r²SCAN predicts that TlKS [P3m1, no. 156] (in the RbTlS lattice) has a computed band gap of 1.82 eV.
When MgCl2 (R-3m) is measured, the band gap is 9.2 eV. r²SCAN+D4 predicts that beta-anhydrous magnesium chloride [P3̄m1, no. 164] has a computed band gap of 6.46 eV.
HSE gives CsBrF₂ [Pnnm, no. 58] ((010)-plane biaxial strain: +1.5%) a computed band gap of 5.19 eV.
Experiment gives unstrained Cu2MgSiS4 (Pmn21) a band gap of 3.2 eV (powder, UV/Vis/NIR diffuse reflectance). ωB97X predicts that Cu₂MgSiS₄ [I4̄2m, no. 121] ((001)-plane biaxial strain: +1.5%) has a computed band gap of 7.69 eV.